crystal; symmetry; system; method; remark; result; experimental value
monoclinic Sn2GeS2Se4; No. 8; -; PET-MAD-S 1.6+D3(BJ) (machine-learned potential); without LO-TO splitting; top zone-centre optical mode 322 cm-1; -
rutile titania; No. 136; (110)-oriented surface, slab thickness = 6.5 Å; DFT-PBEsol; -; surface energy γ 0.4 J/m^2; TiO2 (rutile, P42/mnm): mean surface energy = 2.2 J/m² (anhydrous surface)
monoclinic HfSnS4; No. 4; (100)-oriented surface, slab thickness = 18.6 Å; DFT-PBEsol; -; "average nearest-neighbor distance 2.462 Å; film thickness measured between the outermost atomic centers 18.17 Å; minimum distance between any two atoms 2.403 Å"; -
hexagonal ordered AlSe0.5S0.5; No. 187; Zn substituting for Al (next to 1 Al and 3 S), 1/16 substitution; PBE+D3(BJ); -; "unit-cell edge length a 3.661 Å; unit cell dimension c 15.56 Å; average distance from the dopant site to its 4 nearest neighbors 2.400 Å; change in average atomic volume -1.433 %"; -
orthorhombic ordered Ta0.5Nb0.5N; No. 26; Ti substituting for Ta, with 25% titanium; DFT-PBE; -; "unit-cell edge length a 3.218 Å; unit-cell parameter b 5.666 Å; unit cell dimension c 5.688 Å; average distance from the dopant site to its 4 nearest neighbors 2.066 Å; change in average atomic volume -0.444 %"; -
trigonal Mg6TeSe5; No. 157; -; DFT-PBEsol; -; formation energy per atom -1.1 eV per atom; -
rhombohedral ordered Ga0.5Al0.5Sb0.5As0.5; No. 160; (11-20)-oriented surface, slab thickness = 8.3 Å; DFT-PBEsol; -; surface energy γ 0.6 J/m^2; -
rhombohedral MnSbS3; No. 148; neutral S antisite on the Sb site, 30-atom supercell, elemental reference states; r²SCAN+rVV10; doubtful: it includes the strain energy of another functional's geometry; E_f 1.6 eV; -
In2GaAlSb4; P1; Ge substituting for Ga, 1 in 4; PBE+D3; doubtful: it includes the strain energy of another functional's geometry; substitutional energy 0.8 eV; -
L12 Ag3Au; Pm-3m; -; DFT-PBE; -; "polycrystalline transverse sound velocity 1.526 km/s; ΘD (elastic) 196.3 K; highest zone-center phonon frequency of the computed cell 164.3 cm-1"; -
trigonal ordered In0.875Ga0.125N; No. 156; neutral In monovacancy (site 5 of 7), 48-atom supercell, elemental reference states; DFT-PBEsol; -; E_f 6.6 eV; -
orthorhombic Hf3C2N; No. 71; -; rev-vdW-DF2; -; electronic DOS in a window of about ±0.4 eV centered on the Fermi energy 0.183 states/eV per atom; -
monoclinic ordered Sn0.2Si0.1Ge0.7; No. 8; -; DFT-r2SCAN; -; average volume per atom 25 Å³/atom; -
Na3LiS4; P-6m2; (11-20) surface, 6.5 Å film; DFT (LDA); -; E_vac − E_VBM 4.2 eV; -
1T-HfS2; P-3m1; -; DFT (LDA); -; "calculated largest spacing between adjacent energy levels near the Fermi level 0.617 eV; calculated E_LUMO − E_HOMO 0.617 eV"; band gap = 1.99 eV (1T, CdI2-type, 300 K, optical absorption)
fergusonite yttrium niobate; -; -; HSE06@PBE; -; "calculated largest spacing between adjacent energy levels near the Fermi level 5.632 eV; calculated E_LUMO − E_HOMO 5.632 eV"; optical gap = 4.4 eV (at an unstated temperature, from Tauc plots of transmittance, on a single crystal)
monoclinic ordered Ta0.5Nb0.5Al3; No. 12; -; vdW-DF; -; electronic DOS in a window of about ±0.2 eV centered on the Fermi energy 0.133 states/eV per atom; -
V3Bi2; R-3m; -; DFT (LDA); -; electronic DOS in a window of about ±0.4 eV centered on the Fermi energy 0.957 states/eV per atom; -
tetragonal ordered Ba0.1Sr0.1Ca0.8; No. 83; (110)-oriented surface, slab thickness = 6.2 Å; DFT (LDA); doubtful: it includes the strain energy of another functional's geometry; surface energy γ 0.8 J/m^2; -
cubic manganese metal; No. 225; (111)-oriented surface, slab thickness = 18.2 Å; DFT-PBE; doubtful; calculated energy gap 0.0 eV; bulk Mn (β, P4132): band gap = 0 eV (metallic, no gap)
Sn3SiS8; C2; -; revPBE; -; formation energy per atom -0.4 eV per atom; -
alpha-molybdenum(VI) oxide; -; 2D sheet, 1L; RPBE; -; E_vac − E_VBM 8.1 eV; MoO3 (Pnma): ionisation energy = 9.5 eV
Ga2SeS; P63mc; -; HSE06@PBE; -; calculated energy gap 1.9 eV; -
Hf2CN; P-1; -; DFT (LDA); -; electronic DOS in a window of about ±0.4 eV centered on the Fermi energy 0.229 states/eV per atom; -